DFT results

Crystal; Symmetry; Case; Method; Remark; Volume [Å³/atom]; measured
BVC₂; P6₃mc, #186; -; DFT-PBEsol; -; 9; -
SiC; Cm, #8; -; DFT-PBEsol; -; 11; SiC (R3m): volume 10.33 Å³/atom (diffraction)
LiRhSc₂; Fm3̄m, #225; -; DFT-PBEsol; -; 17; -
Ga₄N₃As; Pmm2, #25; -; SevenNet-l3i5 (machine-learned potential); -; 14; -
Sr₂PbZrO₆; P4/mmm, #123; -; DFT-PBEsol; -; 15; -
CdMgSSe; P3m1; +0.75% biaxial strain in the (0001) plane; DFT-PBE; -; 27; -
ZrTaSiGe; Pmm2, #25; -; DFT-PBE; -; 18; -
Sc₃Ti₂N₃O₄; I4̄m2, #119; -; SevenNet-0 (machine-learned potential); -; 11; -
EuGeN₂; P3m1, #156; +1.2% axial strain in the [11̄00] direction; MACE-MPA-0 (machine-learned potential); doubtful: it relaxed to a cell whose proportions differ from the given one's by over 8%; 16; -
ordered ZnSe₀.₅Te₀.₅; R3̄m, #166; -; DFT-PBEsol; -; 20; -
Li₃CuO₃; P4₂/mnm, #136; +1.5% equibiaxial strain in (001); PET-OMat-S+D3(BJ) (machine-learned potential); -; 10; -
W₃S₅Se; Cm, #8; +2% equibiaxial strain in (001); GFN1-xTB (tight binding); -; 18; -
Pb2HfSnO6; I4/m; -0.8% biaxial strain in the (100) plane; DFT-PBEsol; -; 13; -
ordered Ge₀.₇₅Si₀.₂₅; P6̄m2, #187; -; GFN1-xTB (tight binding); -; 24; -
WVC₂; Pmm2, #25; -; DFT (LDA); -; 10; -
MnSe; Fm3̄m, #225; -; DFT (r2SCAN); -; 20; MnSe (P63mc): volume 24.70 Å³/atom (diffraction)
TiNbO4; Cmmm; -; MACE-MPA-0 (machine-learned potential); -; 12; -
ordered Sn₀.₂₅Ge₀.₇₅; P4̄m2, #115; -; revPBE; -; 28; -
NiPtAg₆Cu₈; Pm, #6; -2.4% equibiaxial strain in (010); EAM (force field); -; 14; -
Sc₂YAl₂N₅; R3̄m, #166; -; DFT-PBEsol; -; 11; -
Ga4As3Sb; Pmm2; -; DFT-PBE; -; 25; -
ordered MgGe₀.₅Si₀.₅N₂; I4̄, #82; at 2.5 gigapascals; DFT-PBE; -; 11; -
Mg₅ZnO₆; C2/m, #12; -; CHGNet 0.3.0 (machine-learned potential); -; 10; -
ScCu₂InO₄; P2/m, #10; -; DFT-PBE; -; 14; -
ordered PbZr₀.₅Ti₀.₅O₃; P4mm, #99; -; DFT (r2SCAN); -; 14; -
cubic perovskite AlBiO3; Pm-3m; at 5 GPa; r²SCAN+SOC; -; 10; -
Li₂PbTiO₄; I4̄m2, #119; at 4 gigapascals; LDA+U; -; 12; -
In5AlN6; R3; -; TPSS; -; 15; -
NbPtTe₄; C2/m, #12; -; vdW-DF2; doubtful: it relaxed to a cell whose proportions differ from the given one's by over 8%; 32; -
AlBN₂; P3m1, #156; -; AM05; -; 8; -
WMn; R3̄m, #166; -; DFT-PBEsol; not the ground state; 14; -
ordered CdS₀.₇₅Se₀.₂₅; P3m1, #156; -; DFT (r2SCAN); -; 26; -